r2SCAN meta-GGA predicts that FeSi-type RuSi (P2₁3, cubic) has a Voigt-Reuss-Hill Poisson ratio ν_VRH of 0.282, a polycrystalline longitudinal elastic wave velocity vl of 6.731 km/s, a polycrystalline shear wave velocity of 3.709 km/s and a Debye temperature from elastic constants of 523.2 K.
GGA-PBE gives In7Ga (Cmmm) a formation energy from the elements of 0.0 eV/atom.
GFN1-xTB (tight binding) predicts that a sheet of WMoSe4 has a hole effective mass (harmonic mean over directions) of 0.958 mₑ.
PET-MAD-S 1.6 (machine-learned potential) gives monoclinic Al₅InGa₂Sb₂As₆ (Pm, monoclinic) (remark: without LO-TO splitting) a maximum zone-center phonon frequency (no LO-TO splitting) of 364 1/cm.
GW (G0W0 from PBE) gives cubic SiO₂ (Fd3̄m, cubic) (P = 1.5 GPa) a calculated Eg^dir of 8.483 eV. Experimentally, SiO2 (P42/mnm) at ambient pressure has an optical gap of 8.75 eV (single crystal, 290 K, optical absorption threshold).
GGA-PBEsol gives YInAlN3 (C2/m) an average distance from the Y site to its 6 nearest neighbors of 2.344 Å.
GGA-PBE predicts that tetragonal Cr₂HfCN₂ (I4/mmm, tetragonal) (remark: not the ground state) has a formation energy from the elements of -0.5 eV/atom.
HSE06@PBE predicts that Si2GeSn (P-4m2) (-2% uniaxial strain along [001]) has a calculated Eg^dir of 0.670 eV.
GGA-PBE gives hexagonal Ca₅ZnO₆ (P6̄m2, hexagonal) (biaxial ε∥ = +3%, (0001) plane) an average volume per atom of 17 Å³ per atom.
GGA-PBEsol predicts that a nanosheet of SnZrF₆ (+1% in-plane biaxial strain) has a calculated Eg^dir of 4.974 eV.
rev-vdW-DF2 gives α-PbO (P4/nmm) a density of 9.046 g/cc, an average nearest-neighbor distance of 2.341 Å, a unit-cell edge length a of 4.033 Å, a lattice parameter c of 5.039 Å and an average distance from the Pb site to its 4 nearest neighbors of 2.341 Å. Experimentally, PbO (P4/nmm) has a density of 9.43 g/cm³ (tetragonal, phase obtained by shock compression) and a = 3.976, c = 5.023 Å (tetragonal).
DFT-LDA predicts that rhombohedral Al₂AsSb (R3m, rhombohedral) (P = 2 GPa) has a calculated Eg^dir of 0.605 eV.
WC gives tetragonal NbTiCSi (P4/mmm, tetragonal) (P = 4.5 GPa) a density of states within about 0.2 eV of the Fermi energy of 0.437 states/eV per atom and a Fermi velocity averaged over the Fermi surface of 4.887 10⁵ m/s.
GGA-PBEsol gives lanarkite-type Pb₂MoO₅ an average volume per atom of 17 Å³ per atom. In the lab, it shows a volume of 16.98 Å³/atom (diffraction).
LDA (VWN) gives cubic ZrN a density of states within about 0.2 eV of the Fermi energy of 0.330 states/eV per atom and a Fermi velocity averaged over the Fermi surface of 10.28 10⁵ m/s.
GGA-PBEsol gives orthorhombic Cd₃PAs (Cmme, orthorhombic) a calculated Eg of 0.0 eV.
MACE-MPA-0 (machine-learned potential) predicts that cubic GaBi (Pm3̄m, cubic) has an average volume per atom of 26 Å³ per atom.
PBEsol+D3(BJ) predicts that rhombohedral CdZn₄S₄Te (R3m, rhombohedral) has an average volume per atom of 22 Å³ per atom.
GGA-PBE gives Ba2SrTi3O9 (Pmm2) (+1% uniaxial strain along [100]) a strain energy Es of 0.754 meV atom⁻¹ and a uniaxial stress (tension positive) of 1.875 GPa.
HSE06@PBE predicts that trigonal InGa₃Te₄ (P3m1, trigonal) has a calculated Eg^dir of 1.019 eV.
TPSS gives orthorhombic YAg (Cmcm, orthorhombic) (remark: doubtful: it includes the strain energy of another functional's geometry) a formation energy from the elements of -0.3 eV/atom. Experimentally, YAg (Pm-3m) has a formation enthalpy of -53.6 kJ/mol.
Stillinger-Weber (force field) gives Hg4SSe3 (P3m1) (+2.4% biaxial strain in the (0001) plane) a strain energy Es of 8.765 meV atom⁻¹ and a mean in-plane stress σ∥ (positive = tensile) of 2.105 GPa.
PBE+U predicts that monoclinic KNi₂O₃ (C2/m, monoclinic) has a formation energy from the elements of -1.1 eV/atom.
rev-vdW-DF2 gives rhombohedral SnZnS₂ (R3̄m, rhombohedral) (+1% [0001] uniaxial strain) a unit-cell edge length a of 3.843 Å, a lattice parameter c of 47.16 Å, a density of 4.099 g/cc, an average nearest-neighbor distance of 2.466 Å, a shortest Zn nearest-neighbour distance of 2.299 Å and a longest Zn–neighbour distance in the first coordination sphere of 2.299 Å.
GGA-PBEsol predicts that monoclinic AlB₄N₃P₂ (Cm, monoclinic) has a unit-cell edge length a of 10.30 Å, a lattice parameter b of 2.739 Å, a lattice parameter c of 7.473 Å, a density of 3.327 g/cc, an average nearest-neighbor distance of 1.665 Å and a ∠(a, c) of the conventional cell of 124.4 degrees.
GGA-PBEsol predicts that tetragonal SrCaRu₂O₆ (P4/mmm, tetragonal) (P = 8 GPa) (remark: doubtful) has a density of states within about 0.2 eV of the Fermi energy of 0.503 states/eV per atom and a largest atomic spin magnetic moment of 1.111 μB.
PBE+D4 predicts that H₄NF-I (remark: doubtful) has a hole effective mass (harmonic mean over directions) of 7.424 mₑ.
r2SCAN meta-GGA gives tetragonal Na₂SrGeS₄ (I4̄2m, tetragonal) an average volume per atom of 24 Å³ per atom. Measurements on Na2SrGeS4 (R3c) find a volume of 23.15 Å³/atom (296 K, diffraction).
MACE-MPA-0 (machine-learned potential) gives Sc3Ta3Al2N2 (Amm2) (+1% uniaxial strain along [100]) an average volume per atom of 16 Å³ per atom.
rev-vdW-DF2 predicts that hexagonal PbSiC₂ (P6̄m2, hexagonal) has a formation energy from the elements of 1.6 eV/atom.
GW (G0W0 from PBEsol) gives orthorhombic SiZrO₄ (Pmmn, orthorhombic) a calculated Eg^dir of 4.003 eV.
HSE06 hybrid DFT gives a nanosheet of WSSe (+0.75% in-plane biaxial strain) (remark: doubtful) an electron affinity of 3.9 eV.